Simulation summary

- FeCoGe2 (space group #4), (100) surface plane: r²SCAN work function 4.56 eV
- CoPtSi (space group #216): r²SCAN energy of formation -0.49 eV per atom
- Ag2F (silver subfluoride) (space group #166): r²SCAN energy of formation -0.85 eV per atom [measured: Ag2F (P-3m1): formation enthalpy -211 kJ/mol (298.15 K)]
- VC (vanadium carbide) (space group #194): r2SCAN+rVV10 volume 8.9 Å³ per atom [measured: VC (Fm-3m): volume 9.14 Å³/atom (diffraction)]
- HfAlB4 (space group #191), spin-orbit: if heavy: the bands' velocities (r2SCAN, with PBEsol's spin-orbit correction) plasma energy in r2SCAN, with any correction for spin-orbit coupling 5.68 eV
- Li10Au3Zn4GaAl2As10 (space group C222), (101) surface: r²SCAN ionization potential 4.16 eV
- BeGa2GeN4 (space group P-42m), compare: mixture: RPBE band gap in RPBE 2.16 eV
- CsBaP (space group #62): r2SCAN+rVV10 density 4.40 g/cm³, energy above competing phases -58 meV/atom, cohesive energy 3.11 eV/atom
- Pt2SiS6 (space group R-3): Boltzmann equation in r2SCAN+rVV10 share of the lattice thermal conductivity that is tunnelling between modes at 300 K by the Boltzmann equation in r2SCAN 0.24 %, mean width of the phonons, as a share of their frequency, at 300 K by the Boltzmann equation in r2SCAN 0.36 %, mean lattice thermal conductivity in r2SCAN with dispersion forces at 300 K 40.4 W/(m K)
- Mo2O (space group C2/m): r²SCAN net moment 0.00 μB per atom
- TaO2 (tantalum dioxide) (space group #12): r2SCAN+rVV10 volume 11.4 Å³ per atom [measured: TaO2 (I41/a): volume 11.31 Å³/atom (diffraction)]
- Mg2B2O5 (space group P-1): r²SCAN electronic permittivity by r2SCAN 2.69